{"compound": "rhombohedral perovskite LaCuO3", "method": "r2SCAN", "heat of formation [eV/atom]": -2.27}
{"compound": "Li2ErCuBr6", "space_group": "C2", "method": "PBEsol", "heat of formation [eV/atom]": -1.39}
{"compound": "tetragonal sodium tantalum oxide", "experiment": "NaTaO3 (orthorhombic perovskite, Pnma): formation enthalpy -1378 kJ/mol, or -2.856 eV/atom (powder, 298 K, oxide melt solution calorimetry with thermochemical cycle)", "method": "r2SCAN", "heat of formation [eV/atom]": -2.89}
{"compound": "TaPt2", "space_group": "Immm", "method": "r2SCAN", "heat of formation [eV/atom]": -0.80}
{"compound": "TiZn2 Laves phase", "method": "r2SCAN", "heat of formation [eV/atom]": -0.29}
{"compound": "Cd4ZnS5", "space_group": "I-4", "method": "r2SCAN", "heat of formation [eV/atom]": -0.84}
{"compound": "WRh5", "space_group": "Cmmm", "method": "r2SCAN", "heat of formation [eV/atom]": -0.20}
{"compound": "AuGaTe2", "space_group": "Ibam", "method": "r2SCAN+rVV10", "heat of formation [eV/atom]": -0.26}
{"compound": "SrBPO5", "space_group": "P3121", "method": "r2SCAN", "heat of formation [eV/atom]": -2.91}
{"compound": "SnGe3Te4", "space_group": "R3m", "method": "r2SCAN+rVV10", "heat of formation [eV/atom]": -0.09}
{"compound": "orthorhombic LaScO3", "space_group": "Pnma", "method": "HSE06", "heat of formation [eV/atom]": -3.68}
{"compound": "CuIn5Te8", "space_group": "P-4", "method": "r2SCAN+rVV10", "heat of formation [eV/atom]": -0.40}
{"compound": "rock-salt magnesium selenide", "experiment": "formation enthalpy -293 kJ/mol (powder, tabulated experimental enthalpy)", "method": "r2SCAN", "heat of formation [eV/atom]": -1.46}
{"compound": "defect chalcopyrite cadmium gallium telluride", "space_group": "I-4", "method": "HSEsol", "heat of formation [eV/atom]": -0.46}
{"compound": "strontium orthoborate", "space_group": "R-3c", "method": "r2SCAN", "heat of formation [eV/atom]": -3.10}
{"compound": "Ag2GeS3", "space_group": "Cmc21", "experiment": "formation enthalpy -198 kJ/mol (298 K, EMF)", "method": "r2SCAN+rVV10", "heat of formation [eV/atom]": -0.28}